According to r²SCAN, Co3 Cr8 Ni1 S16 (space group No. 160) has an electron density-of-states effective mass of 9.1 m_0, a CB effective density of states at 300 K of 6.9e+20 per cm³, an energy separation to the next conduction band of the same spin of 0.10 eV, a hole mass of 5.8 m_0, an effective hole mass for density of states calculations of 10 m_0 and a hole effective density of states (Nv) at 300 K of 8.3e+20 per cm³.
At the r²SCAN level, Ac2 O4 (space group No. 12) shows an Ac 6d orbital occupancy per atom of 1.1, an occupied Ac 6d band center relative to the valence band maximum of -2.08 eV, an Ac 5f orbital occupancy per atom of 0.4, an occupied Ac 5f band center relative to the valence band maximum of -1.53 eV, an O 2p orbital occupancy per atom of 4.5 and an occupied O 2p band center relative to the valence band maximum of -2.00 eV.
At the r2SCAN+rVV10 level, Bi2 Ge2 La5 (space group No. 64) shows a net magnetization of 0.08 μB/atom.
At the r²SCAN level, Pd1 S2 Se3 Y6 (space group No. 12) shows a bulk elastic modulus of 81 GPa.
At the r²SCAN level, Rh2 Y1 Zn3 (space group No. 63) shows a maximum ρλ over the transport axes of 26.9 ×10⁻¹⁶ Ω m².
At the r²SCAN level, Ho1 Na3 S6 Tm2 (space group No. 12) shows a shortest Tm–S bond length of 2.71 angstrom, a shortest Ho–S bond length of 2.73 angstrom and a shortest Na–S bond length of 2.89 angstrom.
At the r2SCAN+rVV10 level, C₁₆H₁₇NO₅ (space group No. 2) shows an E_form of -0.32 eV atom⁻¹.
According to r²SCAN, BaPd5In2 (space group Immm) has a barium 5d density of states at the Fermi energy per eV per barium atom of 0.30, a palladium 4d density of states at the Fermi energy per eV per palladium atom of 0.18, an indium 5s density of states at the Fermi energy per eV per indium atom of 0.076 and an indium 5p density of states at the Fermi energy per eV per indium atom of 0.39.
According to r2SCAN+rVV10, Nb1 S4 Ta1 (space group No. 187) has an electronic density of states at the Fermi level N(EF) of 0.42 per eV per atom.
At the r2SCAN+rVV10 level, Ge1 La4 S2 Se1 (space group No. 10) shows a stiffness matrix element C11 of 127 GPa, a stiffness matrix element C12 of 40.3 GPa, a stiffness matrix element C13 of 56.3 GPa, a stiffness matrix element C22 of 131 GPa, a stiffness matrix element C23 of 57.8 GPa and a stiffness matrix element C33 of 110 GPa.
At the HSE06 level, Cl6 K1 Mn1 Pb1 (space group No. 15) shows a calculated bandgap of 1.68 eV.
According to r²SCAN, O6 Pd3 Sc1 (space group No. 65) has a V/N of 11.4 Å³ per atom.
According to r²SCAN, Cd2 Mg1 O6 Os1 (space group No. 14) has a mean Bader basin volume V_Bader of Mg of 4.6 Å³, a mean Bader basin volume V_Bader of Cd of 13.6 Å³, a mean Bader basin volume V_Bader of Os of 9.7 Å³ and a mean Bader basin volume V_Bader of O of 11.9 Å³.
According to r²SCAN, Ag2 F9 Pd1 Rb3 (space group No. 164) has a V/N of 16.4 Å³ per atom.
According to r2SCAN+rVV10 shifted to the HSE06 gap, Cl6 Cs1 K1 Pb1 (space group No. 149) has a direct absorption onset at α = 1 μm⁻¹ of 3.21 eV, a calculated energy difference ΔE (absorption onset minus band gap) of 0.17 eV, a direct absorption onset at α = 10 μm⁻¹ of 3.47 eV, an α at 589 nm (direct transitions only) of 0.00 per μm and a maximum theoretical PV efficiency for a 0.5-micrometer-thick absorber (direct absorption only) of 2.7 %.
According to r²SCAN, SrEuMgWO6 (space group F-43m) has a magnitude of the Eu spin magnetic moment with spin-orbit coupling of 6.72 Bohr magnetons and a net μ_spin (SOC) of 6.97 μB per formula unit.
According to HSE06, Ca1 F6 U1 (space group No. 225) has a calculated Eg (direct) of 3.62 eV.
At the r²SCAN level, Ca5Pd (space group Pmma) shows an average Bader charge of Pd of -3.03 e.
According to HSE06, BaNb2O6 (space group P4/m) has a calculated Eg (direct) of 3.75 eV and a calculated Eg^SOC of 3.22 eV. Measurements on BaNb2O6 (C2221) find a band gap of 3.77 eV (powder, diffuse reflectance).
According to r²SCAN, Au4 Mg5 Zn1 (space group No. 123) has a mean Bader basin volume V_Bader of Mg of 5.8 Å³, a mean Bader basin volume V_Bader of Au of 29.8 Å³ and a mean Bader basin volume V_Bader of Zn of 26.5 Å³.
At the r²SCAN level, Ba4 Bi3 F17 (space group No. 1) shows a distance to the convex hull of 0.0 meV/atom, a cohesive energy of the solid of 4.69 eV atom⁻¹, a density ρ of 6.58 g/cm³ and a formation enthalpy with spin-orbit coupling of -3.369 eV atom⁻¹.
According to r²SCAN, Ga1 Sc2 Zr1 (space group No. 123) has a net magnetization of 0.53 μB/atom.
At the r2SCAN+rVV10 level, 121Sb Mössbauer spectroscopy of La5 Sb2 (space group No. 15) shows an isomer shift (IS) at the Sb site relative to InSb of 1.31 mm/s, a quadrupole coupling eQV_zz at the Sb site of -3.15 mm/s, an electric field gradient Vzz at Sb of 7.19 ×10²¹ V/m² and an EFG asymmetry (Sb) of 0.61.
At the r²SCAN level, Sr2PdZn3Ge4 (space group P-4m2) shows an electronic density of states at the Fermi level N(EF) of 0.32 per eV per atom.